DFT results

With DFT-PBEsol, we obtain for In2CO in P3m1 a length of lattice vector a of 3.658 Å, a length of lattice vector c of 5.611 Å, a mass per unit volume of 6.579 g/cm^3 and a nearest-neighbor distance averaged over all atoms of 2.181 Å.
Calculations on CuNbO₃ in R-3c, #167 (P = 6 GPa) with DFT-PBEsol yield a length of lattice vector a of 5.117 Å, a length of lattice vector c of 14.07 Å, a mass per unit volume of 6.383 g/cm^3 and a nearest-neighbor distance averaged over all atoms of 1.946 Å.
Calculations on GeSc₂Se₂Te₂ in Pmm2, #25 (biaxial ε∥ = +1.5%, (010) plane) with DFT-PBE yield a length of lattice vector a of 5.748 Å, a unit cell dimension b of 5.715 Å, a length of lattice vector c of 11.70 Å, a mass per unit volume of 4.974 g/cm^3, a nearest-neighbor distance averaged over all atoms of 2.766 Å and a shortest Te–X distance (X in the first shell) of 2.817 Å.
With DFT-PBEsol, we obtain for Sr₂HfSnO₆ in I4/m, #87 a length of lattice vector a of 5.703 Å, a length of lattice vector c of 8.232 Å, a mass per unit volume of 7.051 g/cm^3 and a nearest-neighbor distance averaged over all atoms of 2.164 Å.
Calculations on TiSiO₄ in C2, #5 with DFT-PBEsol yield a length of lattice vector a of 5.598 Å, a unit cell dimension b of 9.696 Å, a length of lattice vector c of 9.091 Å, a mass per unit volume of 1.884 g/cm^3, a nearest-neighbor distance averaged over all atoms of 1.666 Å and a lattice parameter β (conventional cell) of 90.01 deg.
Calculations on WSSe in P-3m1, #164 with PBE+D3(BJ) yield a length of lattice vector a of 3.216 Å, a length of lattice vector c of 12.47 Å, a mass per unit volume of 8.768 g/cm^3, a nearest-neighbor distance averaged over all atoms of 2.452 Å, a shortest S–X distance (X in the first shell) of 2.413 Å and a longest S bond length in the first coordination shell of 2.413 Å.
Calculations on Ni₃Fe in Pmmn, #59 (biaxial ε∥ = +3%, (001) plane) with DFT-PBE yield a length of lattice vector a of 4.180 Å, a unit cell dimension b of 5.177 Å, a length of lattice vector c of 4.251 Å, a mass per unit volume of 8.373 g/cm^3, a nearest-neighbor distance averaged over all atoms of 2.481 Å and a shortest Ni–X distance (X in the first shell) of 2.481 Å.
With DFT-PBEsol, we obtain for CsRbO in F-43m, #216 a length of lattice vector a of 6.894 Å, a mass per unit volume of 4.751 g/cm^3, a nearest-neighbor distance averaged over all atoms of 2.985 Å, a shortest O–X distance (X in the first shell) of 2.985 Å and a longest O bond length in the first coordination shell of 2.985 Å.
With DFT-PBE, we obtain for CuAu-type In₀.₅Ga₀.₅As a length of lattice vector a of 4.219 Å, a length of lattice vector c of 5.986 Å, a mass per unit volume of 5.211 g/cm^3, a nearest-neighbor distance averaged over all atoms of 2.557 Å, a shortest In–X distance (X in the first shell) of 2.650 Å and a longest In bond length in the first coordination shell of 2.650 Å.
With PBE+U, we obtain for Ca₃CoSi₂O₈ in C2/c, #15 a length of lattice vector a of 9.621 Å, a unit cell dimension b of 5.295 Å, a length of lattice vector c of 13.43 Å and a lattice parameter β (conventional cell) of 92.20 deg.
With DFT (r2SCAN), we obtain for Co₂Ni₃Si₁₀ in Immm, #71 (-1.5% [100] uniaxial strain) a length of lattice vector a of 3.714 Å, a unit cell dimension b of 5.389 Å, a length of lattice vector c of 18.86 Å, a mass per unit volume of 5.057 g/cm^3, a nearest-neighbor distance averaged over all atoms of 2.293 Å and a shortest Co–X distance (X in the first shell) of 2.284 Å.
With rev-vdW-DF2, we obtain for Sn₃ZnO₄ in R3m, #160 a length of lattice vector a of 3.740 Å, a length of lattice vector c of 33.65 Å, a mass per unit volume of 5.931 g/cm^3, a nearest-neighbor distance averaged over all atoms of 2.153 Å, a shortest Zn–X distance (X in the first shell) of 2.011 Å and a longest Zn bond length in the first coordination shell of 2.178 Å.
Calculations on CoAuCu₂Sn₄ in P3m1, #156 (P = 4.5 GPa) with DFT-PBE yield a length of lattice vector a of 4.066 Å, a length of lattice vector c of 10.49 Å, a mass per unit volume of 9.489 g/cm^3, a nearest-neighbor distance averaged over all atoms of 2.593 Å, a shortest Co–X distance (X in the first shell) of 2.495 Å and a longest Co bond length in the first coordination shell of 2.675 Å.
Calculations on ZrWMo₂N₄ in P2/m, #10 (biaxial ε∥ = -1%, (010) plane) with DFT-PBEsol yield a length of lattice vector a of 4.926 Å, a unit cell dimension b of 2.920 Å, a length of lattice vector c of 5.685 Å, a mass per unit volume of 10.62 g/cm^3, a nearest-neighbor distance averaged over all atoms of 2.159 Å and a shortest N–X distance (X in the first shell) of 2.123 Å.
With DFT-PBE, we obtain for HfTiO4 in P21/m (at 3 GPa) a length of lattice vector a of 5.287 Å, a unit cell dimension b of 3.379 Å, a length of lattice vector c of 7.434 Å, a mass per unit volume of 7.478 g/cm^3, a nearest-neighbor distance averaged over all atoms of 1.984 Å and a shortest O–X distance (X in the first shell) of 1.953 Å. Experimentally, HfTiO4 (Pbcn) at ambient pressure has a density of 7.21 g/cm³.
Calculations on Na₅PF₂ in P4/mmm, #123 (P = 3 GPa) with r2SCAN+D3(BJ) yield a length of lattice vector a of 4.410 Å, a length of lattice vector c of 7.132 Å, a mass per unit volume of 2.202 g/cm^3, a nearest-neighbor distance averaged over all atoms of 2.303 Å, a shortest Na–X distance (X in the first shell) of 2.204 Å and a longest Na bond length in the first coordination shell of 2.239 Å.
With DFT-PBEsol, we obtain for ordered InSe₀.₅S₀.₅ in Pmn2₁, #31 a length of lattice vector a of 4.035 Å, a unit cell dimension b of 10.87 Å, a length of lattice vector c of 4.428 Å, a mass per unit volume of 5.826 g/cm^3 and a nearest-neighbor distance averaged over all atoms of 2.578 Å.
With DFT-PBE, we obtain for Sr₂RuTiO₆ in P4/mmm, #123 (P = 8 GPa) a length of lattice vector a of 3.878 Å, a length of lattice vector c of 7.830 Å, a mass per unit volume of 5.925 g/cm^3, a nearest-neighbor distance averaged over all atoms of 2.093 Å and a mean Ti-site bond distance (CN = 6) of 1.935 Å.
Calculations on GaAlP2 in P3m1 with DFT-PBEsol yield a length of lattice vector a of 3.847 Å, a length of lattice vector c of 6.333 Å, a mass per unit volume of 3.245 g/cm^3, a nearest-neighbor distance averaged over all atoms of 2.360 Å, a shortest Ga–X distance (X in the first shell) of 2.360 Å and a longest Ga bond length in the first coordination shell of 2.365 Å.
With DFT-PBEsol, we obtain for YSc in P-6m2, #187 (+0.75% [0001] uniaxial strain) a length of lattice vector a of 3.441 Å, a length of lattice vector c of 5.357 Å, a mass per unit volume of 4.047 g/cm^3, a nearest-neighbor distance averaged over all atoms of 3.335 Å, a shortest Sc–X distance (X in the first shell) of 3.335 Å and a longest Sc bond length in the first coordination shell of 3.441 Å.
Calculations on cubic perovskite BaMoO₃ in Pm-3m, #221 with DFT-PBEsol yield a length of lattice vector a of 4.016 Å, a mass per unit volume of 7.213 g/cm^3, a nearest-neighbor distance averaged over all atoms of 2.174 Å, a shortest O–X distance (X in the first shell) of 2.008 Å and a longest O bond length in the first coordination shell of 2.008 Å. Measurements on it find a = 4.04 Å (perovskite type) and a density of 7.079 g/cm³ (perovskite type, X-ray cell volume).
With DFT-PBE, we obtain for Hf5SiN8 in I-4 a length of lattice vector a of 7.435 Å, a length of lattice vector c of 6.652 Å, a mass per unit volume of 9.326 g/cm^3 and a nearest-neighbor distance averaged over all atoms of 1.931 Å.
With DFT-PBEsol, we obtain for La₂YTaO₇ in Cmmm, #65 a length of lattice vector a of 7.440 Å, a unit cell dimension b of 10.93 Å, a length of lattice vector c of 3.905 Å, a mass per unit volume of 6.900 g/cm^3, a nearest-neighbor distance averaged over all atoms of 2.142 Å and a shortest Y–X distance (X in the first shell) of 2.368 Å.
Calculations on wurtzite CdSe (+1% [0001] uniaxial strain) with DFT-PBEsol yield a length of lattice vector a of 4.282 Å, a length of lattice vector c of 7.082 Å, a mass per unit volume of 5.651 g/cm^3, a nearest-neighbor distance averaged over all atoms of 2.631 Å, a shortest Cd–X distance (X in the first shell) of 2.631 Å and a longest Cd bond length in the first coordination shell of 2.641 Å. Experiment gives unstrained CdSe (P63mc) a = 6.05 Å and a density of 5.66 g/cm³.
Calculations on rock-salt ZrN in Fm-3m with DFT (LDA) yield a length of lattice vector a of 4.531 Å, a mass per unit volume of 7.514 g/cm^3, a nearest-neighbor distance averaged over all atoms of 2.265 Å and a minimum distance from Zr to any other atom of 2.265 Å. Measurements on it find a = 4.56 Å (NaCl type) and a density of 7.37 g/cm³.
With DFT-PBEsol, we obtain for CdZn₂O₃ in Imm2, #44 (biaxial ε∥ = +1%, (001) plane) a length of lattice vector a of 3.345 Å, a unit cell dimension b of 10.15 Å, a length of lattice vector c of 4.663 Å, a mass per unit volume of 6.111 g/cm^3, a nearest-neighbor distance averaged over all atoms of 2.008 Å and a shortest Zn–X distance (X in the first shell) of 1.968 Å.
Calculations on CsK₂VF₇ in P4/mbm, #127 with PBE+U yield a length of lattice vector a of 8.288 Å and a length of lattice vector c of 5.831 Å.
With DFT-PBE, we obtain for BC₂P in P222₁, #17 (-1.2% [100] uniaxial strain) a length of lattice vector a of 4.008 Å, a unit cell dimension b of 4.087 Å, a length of lattice vector c of 4.045 Å, a mass per unit volume of 3.299 g/cm^3, a nearest-neighbor distance averaged over all atoms of 1.707 Å and a shortest C–X distance (X in the first shell) of 1.655 Å.
Calculations on Ta2NbSi6 in C222 (+1.6% biaxial strain in the (100) plane) with DFT-PBE yield a length of lattice vector a of 4.779 Å, a unit cell dimension b of 8.469 Å, a length of lattice vector c of 6.712 Å, a mass per unit volume of 7.621 g/cm^3, a nearest-neighbor distance averaged over all atoms of 2.620 Å and a shortest Si–X distance (X in the first shell) of 2.604 Å.
With DFT (LDA), we obtain for a 2D form of CdTeMoO₆ a length of lattice vector a of 5.169 Å, a nearest-neighbor distance averaged over all atoms of 1.842 Å, a vertical height h between the lowest and highest atoms of 7.620 Å, a shortest Mo–X distance (X in the first shell) of 1.687 Å and a longest Mo bond length in the first coordination shell of 1.841 Å.
With DFT (LDA), we obtain for CsCl-type RuAl a length of lattice vector a of 2.958 Å, a mass per unit volume of 8.216 g/cm^3 and a nearest-neighbor distance averaged over all atoms of 2.562 Å. Experimentally, it has a = 2.992 Å (quoted from Fleischer et al.) and a density of 7.95 g/cm³ (B2).
With PBE+U, we obtain for Na14Ni2O9 in P-3 a length of lattice vector a of 6.630 Å and a length of lattice vector c of 9.426 Å.